Simulation summary

Formula; Space group; Case; Method; Remark; Result; expt.
Ge3Si; P3m1; +2.4% biaxial strain in the (0001) plane; GFN1-xTB (tight binding); -; volume per atom 24.6 Å3/atom; -
NbO6RuSr2; P4/mmm; +2% uniaxial deformation along [001]; PBEsol; -; mean lateral strain ε_lat -0.493 %; -
O6SiTi2; C2; ε = -3% along [001], all other strain components zero; PBE; doubtful; harmonic average of the effective mass of holes over crystal directions 2.061 m_0; -
β-Li3O4P; -; -; PBE; -; distance from phosphorus to the furthest atom in its first coordination sphere 1.562 angstrom; -
GeRh; Pm-3m; -; PBEsol; -; calculated energy band gap 0.00 eV; GeRh (P213): band gap = 0 eV (a metal, no gap)
BeSiCO; I212121; -; r2SCAN; -; calculated energy band gap 1.82 eV; -
Ag3Br2Cl2Li; P4mm; -; GFN1-xTB (tight binding); without LO-TO splitting; highest-frequency Γ mode without LO–TO splitting 321 cm-1; -
CaF4Mg; P4/mmm; -1% (100) biaxial strain; PBE; -; volume per atom 12.0 Å3/atom; -
lonsdaleite (C); P63/mmc; +1% biaxial strain in the (0001) plane; MACE-MPA-0 (machine-learned potential); -; lowest optical phonon frequency at Γ (imaginary shown as negative) 564.2 cm-1; -
SnSi7C8; R3m; +3% biaxial strain in the (0001) plane; GFN1-xTB (tight binding); -; calculated energy band gap 1.89 eV; -
GeHfO8Sn2; Pm; using the HfTi2GeO8 cell parameters; PBEsol; -; "average nearest-neighbor distance 1.901 angstrom; average nearest-neighbor distance at the 5-coordinate Sn site 2.011 angstrom"; -
InGaAlAs3; Cm; -; MACE-MPA-0 (machine-learned potential); -; compression modulus 62 GPa; -